orthorhombic KLaSn2O6 in Pmm2 | DFT (PBE) | volume: 13.9 Å³/atom
Hg3PSb in Pmm2 | DFT (PBEsol) | volume: 26.9 Å³/atom
PbHgSeTe in P4/mmm, at 6 GPa | DFT (PBEsol) | lattice constant a: 4.228 Å | lattice constant c: 5.761 Å | density: 9.908 g/cm³ | mean distance to the nearest neighbour: 2.880 Å | shortest distance from Hg to its first shell of neighbours: 2.880 Å | longest distance from Hg to its first shell of neighbours: 2.989 Å
trigonal Cu2InAlO4 in P-3m1 | GW (G0W0 from PBEsol) | computed smallest direct gap: 2.352 eV
gamma-titanium monohydride in P4_2/mmc, (001) plane strained biaxially by +1.2% | WC | volume: 9.8 Å³/atom
monoclinic Lu2TaNbO8 in C2 | LAK | computed smallest direct gap: 4.382 eV
cubic K3ScF6 in Fm-3m, same cell size and shape as K3GaF6 | DFT-LDA | computed smallest direct gap: 6.453 eV
trigonal YSc2N3 in P-3m1 | DFT (r2SCAN) | energy of formation: -2.10 eV/atom
tetragonal Rb6BiAs in P4/mmm, at a pressure of 3 GPa | DFT (PBE) | volume: 36.4 Å³/atom
awaruite (Ni3Fe) | DFT-LDA | volume: 10.3 Å³/atom; vs experimental value: volume 11.14 Å³/atom (diffraction)
BaBiO3 in Pm-3m | rev-vdW-DF2 (remark: doubtful: it includes the strain energy of another functional's geometry) | energy relative to the C2/m structure: 29.16 meV/atom
orthorhombic GeSiO4 in Pmn2_1, (001) plane strained biaxially by +0.8% | DFT (PBEsol) | volume: 8.7 Å³/atom
monoclinic Be3ZnO3Se in Pm | rSCAN | computed band gap: 0.81 eV
tetragonal CsRbCo2F8 in P4/nmm | PBE+U | volume: 16.4 Å³/atom
hexagonal indium(II) sulfide (InS) in P6_3mc | DFT (r2SCAN) | energy of formation: -0.41 eV/atom; vs experimental value: InS (Pnnm): formation enthalpy -138.1 kJ/mol (298.15 K)
monoclinic Bi4O3S3 in P2/m, same cell size and shape as Y4O3S3 | DFT (r2SCAN) | mean distance to the nearest neighbour: 2.406 Å | mean distance from the Bi site to its 6 nearest neighbours: 2.583 Å
monoclinic SnSiO4 in P2_1 | DFT (PBE) (remark: doubtful: it includes the strain energy of another functional's geometry) | energy of formation: -2.04 eV/atom
monoclinic B12GeC2 in Cm | DFT (PBEsol) (remark: doubtful) | hole mass (harmonic mean over directions): 0.691 m_e
W3Tc in Pm-3n | DFT (r2SCAN) | density of states within about 0.2 eV of the Fermi level: 0.874 states/eV per atom
orthorhombic Sr4V2CO9 in Imm2 | DFT (r2SCAN) | net moment: 0.25 μB/atom
Nb4CN3 in Cmmm, +3% shear strain between [001] and [100] | DFT (PBEsol) | density of states within about 0.2 eV of the Fermi level: 0.399 states/eV per atom
orthorhombic PdNiSi2 in Pmn2_1 | SevenNet-0 (machine-learned potential) (remark: doubtful: it relaxed to a cell whose proportions differ from the given one's by over 8%) | volume: 13.5 Å³/atom
orthorhombic Mg2H2GeO5 in Imm2, +3% [010]/[001] shear strain | PBE0@PBE | computed smallest direct gap: 6.531 eV
Mo2S3Se in P-3m1, +4.5% shear strain between [1-100] and [11-20] | DFT-LDA (remark: doubtful) | mean electron mass: 0.68 m_e
L10 NiZn | DFT (PBE) | lattice constant a: 2.716 Å | lattice constant c: 3.280 Å | density: 8.512 g/cm³ | mean distance to the nearest neighbour: 2.526 Å | shortest distance from Zn to its first shell of neighbours: 2.526 Å | longest distance from Zn to its first shell of neighbours: 2.716 Å; vs experimental value: a = 2.747, c = 3.19 Å (β1, CuAu (L1_0) type, at 50 at.% Ni, X-ray diffraction)
trigonal MgMnTe2 in P3m1 | DFT (PBEsol) (remark: not the ground state) | computed band gap: 0.39 eV
orthorhombic sodium metagermanate (Na2GeO3) in Cmc2_1, at a pressure of 15 GPa | DFT (r2SCAN) (remark: doubtful) | hole mass (harmonic mean over directions): 3.128 m_e
corundum-type Mg4Ta2O9 | DFT (PBEsol) | lattice constant a: 5.159 Å | lattice constant c: 14.01 Å | density: 6.201 g/cm³ | mean distance to the nearest neighbour: 1.968 Å; vs experimental value: a = 5.17, c = 14.143 Å (Nb2Mn4O9 type)
orthorhombic Cd3PBi in Pmm2 | DFT (PBEsol) | energy of formation: 0.11 eV/atom
trigonal B3PAsSb in P3m1 | PET-OMAD-S (machine-learned potential) | lowest optical phonon at the zone centre (negative if imaginary): 96.10 cm⁻¹
rhombohedral Y4GaN5 in R3m | DFT (PBEsol) | mean electron mass: 0.22 m_e
orthorhombic Hf3Nb4 in Fmm2 | DFT-LDA (remark: doubtful: it includes the strain energy of another functional's geometry) | energy of formation: 0.11 eV/atom